We ran r2SCAN on TaV2Pt8 (C2/m, No. 12) and found that its volume is 15.1 Å3/atom.
We ran r2SCAN on Cs3Ag2PdF9 (P-3m1, No. 164) and found that its volume is 17.4 Å3/atom.
When Sr6NiZn (Amm2, No. 38) is calculated with r2SCAN, the volume is 45.0 Å3/atom.
We ran r2SCAN+rVV10 on La3CTe2 (C2/c, No. 15) and found that its volume is 29.7 Å3/atom.
When C10H6CaN4O4 (I41/amd, No. 141) is calculated with r2SCAN+rVV10, the volume is 10.7 Å3/atom.
When KCe2Br6 (C2/m, No. 12) is calculated with r2SCAN+U, the volume is 40.5 Å3/atom.
We ran r2SCAN on K2ScPaS4 (P2/m) and found that its volume is 24.8 Å3/atom.
When TlCuF5 (C2/c, No. 15) is calculated with r2SCAN, the volume is 14.4 Å3/atom.
We ran r2SCAN on Ag3F4 (I4/mmm) and found that its volume is 14.8 Å3/atom.
When CrTiO4 (C2/m) is calculated with r2SCAN+U, the volume is 11.5 Å3/atom.
We ran r2SCAN+rVV10 on BiNb3Te3 (P63/m, No. 176) and found that its volume is 26.4 Å3/atom.
We ran r2SCAN on CoPt (I41/amd) and found that its volume is 13.4 Å3/atom. In the lab, CoPt (P4/mmm) shows a volume of 13.34 Å³/atom (diffraction).
When Y5NiSb2 (Pnma, No. 62) is calculated with r2SCAN+rVV10, the volume is 26.4 Å3/atom.
We ran r2SCAN on Ba2In3Sn2 (C2/m, No. 12) and found that its volume is 32.3 Å3/atom.
When CoZn5 (Cmmm, No. 65) is calculated with r2SCAN, the volume is 13.1 Å3/atom.
We ran r2SCAN+rVV10 on BiAuSe2 (R-3m, No. 166) and found that its volume is 31.6 Å3/atom.